Calculated properties

Compound; Symmetry; System; Theory; Remark; ω_max(Γ) [cm^-1]; experimental value
CrN; P-6m2, #187; -; SevenNet-l3i5 (machine-learned potential); without LO-TO splitting; 374; CrN (Fm-3m): highest zone-centre phonon 403 cm⁻¹ (film, 300 K, far-infrared ellipsometry)
SrIn2As2; P63/mmc; -; MACE-MPA-0 (machine-learned potential); without LO-TO splitting; 184; -
InAlAsSb; Pmm2, #25; [001] axis strained uniaxially by +1.2%; DFT (PBEsol); without LO-TO splitting; 324; -
MgZnO2; Pmn21, #31; [001] axis strained uniaxially by -2.4%; rigid-ion Morse (force field); without LO-TO splitting; 695; -